- Ni2Ge (P63/mmc), -1% biaxial strain in the (0001) plane: DFT (PBE) lattice constant a 3.988 Å, unit-cell edge length c 5.130 Å, volumetric mass density 8.932 g cm⁻³, average nearest-neighbor distance ⟨d$_{NN}$⟩ 2.390 Å, d$_{min}$(Ni–first shell) 2.302 Å, maximum first-shell bond length around nickel 2.635 Å [experiment: unstrained Ni2Ge (NiAs type, P63/mmc): a = 3.96 Å]
- LuScO2Br2 (P4mm): PBE+D3(BJ) lattice constant a 3.669 Å, unit-cell edge length c 8.273 Å, volumetric mass density 6.140 g cm⁻³, average nearest-neighbor distance ⟨d$_{NN}$⟩ 2.431 Å
- cubic Dy$_{2}$Ni$_{21}$B$_{6}$ (Fm$\bar{3}$m, cubic): DFT (PBE) lattice constant a 10.65 Å
- L12 Pt$_{3}$Ga, +1.5% [111] uniaxial strain: DFT (PBEsol) lattice constant a 3.898 Å, volumetric mass density 18.37 g cm⁻³, average nearest-neighbor distance ⟨d$_{NN}$⟩ 2.738 Å, d$_{min}$(Ga–first shell) 2.738 Å, maximum first-shell bond length around gallium 2.774 Å, mean ε$_{trans}$ -0.428 % [experiment: unstrained Pt3Ga (γ', AuCu3 type, Pm-3m): a = 3.892 Å]
- Ti4Al2CO (P-3m1): DFT (PBEsol) lattice constant a 2.989 Å, unit-cell edge length c 13.60 Å, volumetric mass density 4.316 g cm⁻³, average nearest-neighbor distance ⟨d$_{NN}$⟩ 2.261 Å
- Ag2ZnSiSe4 (C2), I-4 order: DFT (PBE) lattice constant a 8.496 Å, b lattice parameter 11.03 Å, unit-cell edge length c 6.008 Å, volumetric mass density 5.215 g cm⁻³, average nearest-neighbor distance ⟨d$_{NN}$⟩ 2.430 Å
- orthorhombic IrPtGe$_{2}$ (Pmn2$_{1}$, orthorhombic), (001) biaxial strain, ε = -0.8%: r2SCAN meta-GGA lattice constant a 3.652 Å, b lattice parameter 5.507 Å, unit-cell edge length c 6.287 Å, volumetric mass density 13.99 g cm⁻³, average nearest-neighbor distance ⟨d$_{NN}$⟩ 2.469 Å, d$_{min}$(Ir–first shell) 2.483 Å
- monoclinic MnFePd$_{3}$Co$_{3}$ (P2/m, monoclinic): DFT (PBEsol) lattice constant a 5.227 Å, b lattice parameter 3.675 Å, unit-cell edge length c 5.250 Å, volumetric mass density 9.993 g cm⁻³, average nearest-neighbor distance ⟨d$_{NN}$⟩ 2.563 Å, angle between the a and c axes of the conventional cell 91.24 degrees
- hexagonal YNiAl (P$\bar{6}$2m, hexagonal): DFT (PBEsol) lattice constant a 6.876 Å, unit-cell edge length c 3.869 Å, volumetric mass density 5.491 g cm⁻³, average nearest-neighbor distance ⟨d$_{NN}$⟩ 2.662 Å [experiment: a = 7.045, c = 3.845 Å (hexagonal ZrNiAl type, 300 K, powder XRD)]
- monoclinic Cd$_{2}$AsPTe$_{6}$ (Cm, monoclinic), +0.75% [010] uniaxial strain: PBE+D3(BJ) lattice constant a 6.995 Å, b lattice parameter 12.25 Å, unit-cell edge length c 7.481 Å, volumetric mass density 5.950 g cm⁻³, average nearest-neighbor distance ⟨d$_{NN}$⟩ 2.595 Å, d$_{min}$(Te–first shell) 2.453 Å
- monoclinic Hf$_{2}$Sn$_{2}$S$_{7}$Se (Cm, monoclinic), (001) biaxial strain, ε = -2%: DFT (PBEsol) lattice constant a 12.45 Å, b lattice parameter 7.106 Å, unit-cell edge length c 7.288 Å, volumetric mass density 5.553 g cm⁻³, average nearest-neighbor distance ⟨d$_{NN}$⟩ 2.528 Å, d$_{min}$(Se–first shell) 2.669 Å
- monoclinic ordered In$_{0.75}$Ga$_{0.25}$P (Cm, monoclinic), +0.5% [001] uniaxial strain: r2SCAN meta-GGA lattice constant a 15.19 Å, b lattice parameter 4.076 Å, unit-cell edge length c 7.115 Å, volumetric mass density 4.585 g cm⁻³, average nearest-neighbor distance ⟨d$_{NN}$⟩ 2.464 Å, d$_{min}$(In–first shell) 2.514 Å